Calculated properties

Calculations on tetragonal silicon dioxide (110) (I-4) (18.8 Å film) with PBE0@PBE yield a computed smallest direct gap of 6.454 eV. As measured, bulk SiO2 (P42/mnm) has an optical gap of 8.75 eV (single crystal, 290 K, optical absorption threshold). Calculations on corundum-type indium sulphide (10-11) (8.2 Å film) with HSE06@PBE yield a computed smallest direct gap of 2.194 eV. As measured, bulk In2S3 (β, I41/amd) has a smallest direct gap of 2.03 eV (300 K, optical). Calculations on a (10-10) slab of Al6C3SeS2 (about 10 Å thick ({11-20} on the underlying hexagonal axes)) with PBEsol yield a computed smallest direct gap of 1.545 eV. Calculations on orthorhombic tin(II) fluoride (001) (8.2 Å film) with PBEsol (remark: doubtful: the cells may differ in a second way, such as a distortion that only some of them made, so their differences needn't come from the stated change) yield a computed smallest direct gap of 4.182 eV. With LDA, we obtain for rhombohedral MoAsBr (R3m) a computed smallest direct gap of 0.753 eV. Calculations on monoclinic ordered Hf0.5Zr0.5O2 (100) (P21) (10.1 Å film) with PBEsol yield a computed smallest direct gap of 3.445 eV. Calculations on γ-indium(II) selenide with LDA (VWN) (remark: doubtful: the gap is so narrow that the bands may be crossed or inverted) yield a computed smallest direct gap of 0.107 eV. As measured, it has a smallest direct gap of 1.35 eV (rhombohedral). With HSE06@PBE, we obtain for a 2D sheet of orthorhombic MoWSSe3 (Pmn21) (2 layers) a computed smallest direct gap of 1.749 eV. Calculations on rock-salt NaCl (110) (10.1 Å film) with PBE0@PBE yield a computed smallest direct gap of 6.293 eV. Measurements on bulk NaCl (Fm-3m) find a band gap of 8.81 eV. Calculations on rhombohedral CdPbS2 (10-10) (R-3m) (3.5 Å film) with PBE0@PBE yield a computed smallest direct gap of 2.256 eV. With PBEsol, we obtain for orthorhombic perovskite lanthanum indium oxide a computed smallest direct gap of 2.881 eV. Calculations on wurtzite mercuric selenide (11-20) (4.3 Å film) with PBE yield a computed smallest direct gap of 1.413 eV. As measured, bulk HgSe (F-43m) has a band gap of 0.0 eV (zero-gap material).